Simulation summary

HSE06 run on rhombohedral As3Ga6InN4 (R3m), -1% equibiaxial strain in (0001) finished: calculated bandgap = 0.00 eV
vdW-DF2 run on orthorhombic Ni6Pd5Pt (Pmm2) finished: net spin moment = 0.48 μ_B/atom
PBEsol run on cubic GaHfIr2 (Fm-3m), constrained to the HfMnIr2 lattice finished: calculated bandgap = 0.00 eV
r²SCAN run on cubic CaCr7O12 (Im-3) (remark: doubtful: it includes the strain energy of another functional's geometry) finished: E_form = -2.33 eV/atom
r²SCAN run on orthorhombic Au2I4KTl (I222), -1.2% equibiaxial strain in (010) finished: V/N = 38.9 A^3/atom
r2SCAN+D3(BJ) run on rhombohedral BaIn2O4 (R-3m) finished: CBM effective mass = 0.41 m₀
WC run on tetragonal CrCu4 (I4/m) finished: density of states within about 0.2 eV of the Fermi energy = 0.564 states/eV per atom, near-EF spin polarization = 34.72 %, largest local spin magnetic moment μ_spin = 2.951 Bohr magnetons
PBEsol run on monoclinic diindium trioxide (In2O3) (C2/m), -1.5% equibiaxial strain in (001) finished: V/N = 12.1 A^3/atom [measured: unstrained In2O3 (R-3c): volume 12.61 Å³/atom (diffraction)]